{"compound": "Ga2InN6ScY2", "space_group": "Cm", "method": "r²SCAN", "density [g/cc]": 6.335, "average nearest-neighbor distance [Å]": 2.164, "cell length a [Å]": 16.59, "unit-cell edge length b [Å]": 3.231, "c-axis lattice parameter [Å]": 5.764, "conventional-cell β [degrees]": 107.9}
{"compound": "fcc Ir", "space_group": "Fm-3m", "system": "(001) surface, 7.7 Å film", "method": "r²SCAN", "average DOS within approximately ±0.2 eV of the Fermi level [states/eV per atom]": 1.419}
{"compound": "ordered ZnSe0.5Te0.5", "space_group": "P3m1", "system": "(11-20) surface plane, 6.2 Å film", "method": "PBEsol+U", "ionisation energy [eV]": 5.7}
{"compound": "Ca2NCl", "space_group": "P-3m1", "system": "(11-20) surface, 5.4 Å film", "method": "GGA-PBE", "γ_surf [J/m2]": 0.9}
{"compound": "CdH2SnSr", "space_group": "P3m1", "system": "(11-20) surface plane, 11.9 Å film", "method": "HSE06", "electron affinity [eV]": 3.8}
{"compound": "lutetium tantalate", "space_group": "P2/c", "system": "(001) surface plane, 5.2 Å film", "method": "PET-MAD-S 1.6 (machine-learned potential)", "γ_surf [J/m2]": 1.5}
{"compound": "Fe3CoNi3", "space_group": "Imm2", "system": "(100) surface, 3.7 Å film", "method": "MACE-MPA-0 (machine-learned potential)", "γ_surf [J/m2]": 2.3}
{"compound": "potassium plumbate", "space_group": "Cmcm", "observed": "K2PbO3 (P63/mcm): volume = 15.87 Å³/atom (diffraction)", "method": "GGA-PBEsol", "mean atomic volume [Å³/atom]": 19}
{"compound": "Ti5CN4", "space_group": "I4/m", "method": "MACE-MPA-0 (machine-learned potential)", "C44 [GPa]": 179.3}
{"compound": "palladium ditelluride", "space_group": "Pa-3", "system": "(001) surface plane, 10.0 Å film", "method": "PET-OMat-S (machine-learned potential)", "γ_surf [J/m2]": 0.2}
{"compound": "Al2As2Ga3InSb4", "space_group": "C2", "method": "GGA-PBEsol", "heat of formation [eV atom⁻¹]": 0.0}
{"compound": "ZrSnS4", "space_group": "C2/m", "system": "sheet, 2 layers", "method": "LDA", "energy of cleavage [J/m2]": 0.3}
{"compound": "LaAuO2", "space_group": "R-3m", "system": "(11-20) surface, 5.8 Å film", "method": "GGA-PBE", "electron affinity [eV]": 1.9}
{"compound": "Al2CHf4N", "space_group": "P-3m1", "system": "(11-20) surface plane, 8.0 Å film", "method": "GGA-PBE", "electron work function [eV]": 3.2}
{"compound": "Cu2Ge2HfTi", "space_group": "I4mm", "system": "(100) surface plane, 5.5 Å film", "method": "RPBE", "electron work function [eV]": 3.9}
{"compound": "wurtzite aluminum nitride", "system": "O_{N}, 12.5% O", "method": "GGA-PBEsol", "cell length a [Å]": 3.121, "c-axis lattice parameter [Å]": 5.048, "⟨d_NN⟩ (dopant site, 4-fold coordination) [Å]": 1.944, "volumetric strain based on volume per atom [%]": 1.765}